First-principles data

We ran r2SCAN on the strontium silver selenide SrAg2Se2 (P-3m1, No. 164) and found that its bulk modulus is 53 GPa.

We ran r2SCAN on CaCu2S2 (P-3m1) and found that its bulk modulus is 83 GPa.

We ran r2SCAN+rVV10 on Ba3Au3Zn (C2/m) and found that its bulk modulus is 36 GPa.

We ran r2SCAN+rVV10 on MgZr3 intermetallic (Pm-3m, No. 221) and found that its bulk modulus is 81 GPa.

We ran r2SCAN on V20Si4C7As (Cmm2, No. 35) and found that its bulk modulus is 240 GPa.

When La3O3Se (R-3, No. 148) is calculated with r2SCAN+rVV10, the bulk modulus is 87 GPa.

When the manganese iridium oxide MnIrO4 (I41md, No. 109) is calculated with r2SCAN+rVV10, the bulk modulus is 277 GPa.

We ran r2SCAN+U on the magnesium vanadium oxide Mg8V5O16 (P1, No. 1) and found that its bulk modulus is 166 GPa.

We ran r2SCAN+rVV10 on Y4BS3 (Cmmm) and found that its bulk modulus is 93 GPa.

When the calcium gallium oxide Ca3Ga2O6 (I4/mmm, No. 139) is calculated with r2SCAN, the bulk modulus is 140 GPa.

When Pd4In3 intermetallic (R-3, No. 148) is calculated with r2SCAN, the bulk modulus is 126 GPa.

We ran r2SCAN+rVV10 on MgCoOS (P63mc, No. 186) and found that its bulk modulus is 87 GPa.

When PbPo (Fm-3m) is calculated with r2SCAN, the bulk modulus is 39 GPa.

When A-site-ordered perovskite YCu3Mn4O12 is calculated with r2SCAN, the bulk modulus is 231 GPa.

We ran r2SCAN+rVV10 on the terbium cobalt scandium iodide TbCoSc6I12 (R-3, No. 148) and found that its bulk modulus is 22 GPa.

When ScAu (Pm-3m) is calculated with r2SCAN, the bulk modulus is 117 GPa.

When the yttrium cobalt boride YCo2B2 (I4/mmm, No. 139) is calculated with r2SCAN, the bulk modulus is 155 GPa.

We ran r2SCAN+rVV10 on the calcium indium bromide Ca3In2Br8 (R-3m, No. 166) and found that its bulk modulus is 16 GPa.

We ran r2SCAN+D4 on GaTe (gallium monotelluride) (R-3m, No. 166) and found that its bulk modulus is 25 GPa. Experiment gives GaTe (C2/m) a bulk modulus of 30 GPa (lattice constants under pressure).

We ran r2SCAN on the copper indium aluminum sulfide CuInAl4S8 (F-43m, No. 216) and found that its bulk modulus is 92 GPa.

We ran r2SCAN on LaMg4Cu2 (P42/mnm) and found that its bulk modulus is 53 GPa.

When the nickel vanadium sulfide Ni7VS16 (R-3, No. 148) is calculated with r2SCAN, the bulk modulus is 93 GPa.

When Nd4O4Se3 (Amm2) is calculated with r2SCAN, the bulk modulus is 88 GPa.

We ran r2SCAN on the yttrium gallium carbide Y3GaC (Pm-3m, No. 221) and found that its bulk modulus is 84 GPa.

When Heusler LiNi2Sn is calculated with r2SCAN, the bulk modulus is 124 GPa.

When ZrFe15Pt40 (P1) is calculated with r2SCAN, the bulk modulus is 228 GPa.

When the gadolinium nickel zinc boride GdNi3ZnB (P6/mmm, No. 191) is calculated with r2SCAN, the bulk modulus is 150 GPa.

We ran r2SCAN+rVV10 on Mg3SbN (Pm-3m) and found that its bulk modulus is 88 GPa.

We ran r2SCAN+rVV10 on Y3C2 (P-3m1) and found that its bulk modulus is 59 GPa.

When GdPd intermetallic (Cmcm, No. 63) is calculated with r2SCAN, the bulk modulus is 85 GPa.

We ran r2SCAN on Co5Os11 intermetallic (P4/mmm, No. 123) and found that its bulk modulus is 363 GPa.

We ran r2SCAN on CaYIn6 intermetallic (P4/mmm, No. 123) and found that its bulk modulus is 51 GPa.